Task: estimate the LDA result for AlBNP (P6̄m2, #187) (remark: without LO-TO splitting).
Answer: ω_max(Γ) 1036 cm-1

Q: What does GGA-PBE give for RuSi₂ (Fm3̄m, #225)?
A: The volume per atom is 15 Å³ per atom.

Task: estimate the LDA result for AlYO₃ (P3m1, #156).
Answer: E_f -3.4 eV atom⁻¹
Measurements on AlYO3 (perovskite, Pnma) find a formation enthalpy of -1813.4 kJ/mol (298 K).

Task: estimate the PET-MAD-S 1.6 (machine-learned potential) result for In₃NPAs (P3m1, #156).
Answer: lowest zone-center optical phonon frequency (negative if imaginary) 42.62 cm-1

Task: estimate the HSE06@PBE result for BaO (P4/nmm, #129).
Answer: calculated Eg (direct) 4.980 eV
When BaO (NaCl type, Fm-3m) is measured, the smallest direct gap is 3.98 eV (single crystal, 2 K, direct gap at X point).

Task: estimate the GGA-PBE result for HfZrCoP (P2₁/m, #11).
Answer: shortest Zr–neighbor distance in the first coordination shell 2.643 Å and d_max from Zr to its first coordination shell 2.859 Å

Task: estimate the GW (G₀W₀@PBEsol) result for MgZnSeTe (Pmm2, #25) (ε_biax = +1.5% in the (001) plane).
Answer: calculated Eg (direct) 2.250 eV

Task: estimate the revPBE result for rock-salt RbF.
Answer: mean electronic dielectric constant ε∞ 1.978, directionally averaged long-wavelength refractive index 1.406 and linear birefringence (e-ray index minus o-ray index) 0.000
Experiment gives RbF (Fm-3m) an electronic permittivity of 1.93 (NaCl structure, 290 K) and a refractive index of 1.388 (at 2000 nm).

Task: estimate the GGA-PBEsol result for gamma-Si₃N₄ (Fd3̄m, #227).
Answer: static dielectric constant κ 13
Experimentally, Si3N4 (amorphous) has a static permittivity of 7.2 (298 K).

Task: estimate the HSE result for rutile-type ZrO₂.
Answer: calculated Eg (direct) 5.228 eV
As measured, ZrO2 (monoclinic, P21/c) has a smallest direct gap of 5.3 eV (electron energy loss spectroscopy).

Task: estimate the GGA-PBEsol result for ZnAl2CGe (P3m1) (at 8 GPa).
Answer: DOS within ~0.2 eV of EF 0.366 states/eV per atom

Q: What does PET-OMAD-S (machine-learned potential) give for BiSn (Fm3̄m, #225) (uniaxial strain ε = +2% along [110])?
A: The volume per atom is 31 Å³ per atom.

Q: What does LAK give for AuCu₃ (P6̄m2, #187)?
A: The DOS within ~0.2 eV of EF is 0.300 states/eV per atom and the mean carrier speed at the Fermi energy is 10.88 10⁵ m/s.

Q: What does GGA-PBEsol give for SiGe (Ama2, #40) (uniaxial strain ε = -1% along [010])?
A: The total energy per atom referenced to zero strain is 0.740 meV per atom and the tension-positive uniaxial stress is -1.051 GPa.

Q: What does PBE+D4 give for GaP (R3̄m, #166) (ε_biax = +1% in the (112̄0) plane)?
A: The harmonic average of the effective mass of holes over crystal directions is 0.211 m_e, the total energy per atom referenced to zero strain is 2.265 meV per atom and the direction-averaged in-plane stress σip (positive for tension) is 1.767 GPa.
Experiment gives unstrained GaP (zincblende, F-43m) a hole mass of 0.5 m_e (300 K).

Q: What does GGA-PBE give for CoPtCu (P3m1, #156) (lattice parameters set to CoAgCu values)?
A: The DOS within ~0.4 eV of EF is 1.069 states/eV per atom and the largest atomic spin magnetic moment is 1.945 μ_B.

Q: What does GGA-PBEsol give for Fe₇Pt₈Ni (Cmmm, #65)?
A: The E_f is -0.2 eV atom⁻¹.

Task: estimate the PBE+D3(BJ) result for AlB₅P₆ (P6̄m2, #187).
Answer: volume per atom 17 Å³ per atom

Q: What does GGA-PBEsol give for LaTi2S4I (P4/mmm)?
A: The E_f is -1.4 eV atom⁻¹.

Task: estimate the GGA-PBE result for SnSi4Ge5 (Cm) (+1.5% uniaxial strain along [001]) (remark: doubtful: the gap is so narrow that the bands may be inverted).
Answer: harmonic average of the effective mass of holes over crystal directions 0.079 m_e

Q: What does r²SCAN give for CdZn2SeTe2 (Cm) (on the lattice of CdZn2STe2)?
A: The calculated Eg is 1.4 eV.

Q: What does GGA-PBE give for InGaAlN₃ (P3m1, #156)?
A: The Voigt–Reuss–Hill shear modulus is 80.97 GPa, the Hill-averaged Young's modulus is 206.9 GPa, the single-crystal elastic constant C11 is 282.2 GPa, the single-crystal elastic constant C12 is 94.12 GPa and the single-crystal elastic constant C13 is 76.50 GPa.

Task: estimate the r²SCAN+D3(BJ) result for CeOS (F4̄3m, #216) (remark: doubtful: the cell is unstable against strain in DFT).
Answer: single-crystal elastic constant C11 194.2 GPa, single-crystal elastic constant C12 70.03 GPa and single-crystal elastic constant C44 -183.3 GPa

Task: estimate the r²SCAN result for TaSi₄CGe₄ (Imm2, #44).
Answer: E_f 0.2 eV atom⁻¹

Task: estimate the GGA-PBE result for SiSn (Pm3̄m, #221).
Answer: volume per atom 22 Å³ per atom

Q: What does GGA-PBE give for Co9S8 (Fm-3m) (+2.25% biaxial strain in the (001) plane)?
A: The ρ is 5.414 g/cm3, the mean nearest-neighbour distance is 2.157 Å, the shortest S–neighbor distance in the first coordination shell is 2.118 Å, the d_max from S to its first coordination shell is 2.428 Å and the strain component in the direction normal to (001) is -1.579 %.
In experiments on unstrained Co9S8 (pentlandite, Fm-3m), the density is 5.34 g/cm³ (X-ray cell).

Q: What does GGA-PBEsol give for Ir₂PtCoSi₄ (Pm, #6)?
A: The volume per atom is 14 Å³ per atom.

Q: What does GGA-PBEsol give for YInSi₂O₇ (C2, #5) (uniaxial strain ε = -3% along [001])?
A: The calculated Eg (direct) is 3.395 eV.

Task: estimate the RPBE result for La₄PbSb₂ (I4̄2d, #122) (ε_biax = +2.4% in the (001) plane) (remark: doubtful: the average over energy may be far from the value at the Fermi level itself, and can even change the other way).
Answer: DOS within ~0.4 eV of EF 0.820 states/eV per atom

Q: What does PBE+U give for Rb₃PdVO₄ (Cmcm, #63)?
A: The volume per atom is 20 Å³ per atom.

Task: estimate the GGA-PBE result for GaInSb2 (P3m1) (-1% biaxial strain in the (0001) plane).
Answer: DOS within ~0.2 eV of EF 0.018 states/eV per atom

Q: What does PET-OMAD-S (machine-learned potential) give for SnGeS₄ (I4̄, #82)?
A: The E_f is -0.3 eV atom⁻¹.